First-principles data

compound, space group, case, theory, formation energy from the elements [eV atom⁻¹], experimental value
Ni13Al4Sb2Si2O28, No. 12, -, r2SCAN+U, -1.94, -
Pd3SnP16F48, No. 160, -, r2SCAN+rVV10, -2.38, -
Ag2MgGeSe2S2, No. 5, -, r2SCAN meta-GGA, -0.58, -
GaSiTe, No. 164, -, r2SCAN meta-GGA, -0.26, -
RbNd2CuS4, No. 63, -, r2SCAN+rVV10, -1.90, -
Ag16PtTa15O48, R-3, -, r2SCAN meta-GGA, -2.10, -
Ti4MoC5, No. 166, -, r2SCAN meta-GGA, -0.80, -
SiSeS, No. 46, -, r2SCAN+rVV10, -0.61, -
Ba4ZrN4, No. 2, -, r2SCAN meta-GGA, -1.01, -
AlTa2O6, No. 136, -, PBE0, -2.93, -
MgSn2O3, No. 62, -, r2SCAN meta-GGA, -1.84, -
CaAg3Ga2, Cmmm, -, r2SCAN meta-GGA, -0.25, -
CaYIO6, No. 163, -, r2SCAN meta-GGA, -2.10, -
ZnSc6S4, No. 12, -, r2SCAN meta-GGA, -1.55, -
Ta2Nb8C9, No. 5, spin polarisation off, r2SCAN meta-GGA, -0.68, -
Ga2Te3, No. 9, -, HSE06 hybrid DFT, -0.42, "Ga2Te3 (F-43m): formation enthalpy -193 kJ/mol (298 K, calorimetry)"
SrSnO3, No. 194, -, r2SCAN meta-GGA, -2.30, -
Ta5Au, Cmmm, -, r2SCAN meta-GGA, -0.03, -
Cd4Te3S, No. 25, -, HSE06+D3, -0.52, -
BiGaTe2, R-3m, -, r2SCAN+rVV10, -0.21, -
PbPtBr6, No. 15, -, r2SCAN+rVV10, -0.62, -
Ta16Ru48Be, No. 156, spin polarisation off, r2SCAN meta-GGA, 0.07, -
Mg4ZnO5, No. 87, -, HSE06+D3, -2.66, -
Mn3O2F4, P42/mnm, -, r2SCAN+U, -2.55, -
SiTeS, No. 2, -, r2SCAN+rVV10, -0.38, -
KTP-type KCr(PO4)F, -, -, r2SCAN+U, -2.69, -
YZn3P3, No. 63, -, r2SCAN meta-GGA, -0.75, -
InAl3P4, No. 215, -, HSE06 hybrid DFT, -0.63, -
ZrS3, No. 11, -, r2SCAN+D4, -1.44, "formation enthalpy -619.8 kJ/mol (powder, assessed value from Chemical Thermodynamics of Zirconium)"
BaRh2Ge4S6, Pbca, -, r2SCAN meta-GGA, -0.88, -
C12TeF10, No. 4, -, r2SCAN meta-GGA, -0.73, -
Zr2AlN MAX phase, -, -, r2SCAN meta-GGA, -1.20, -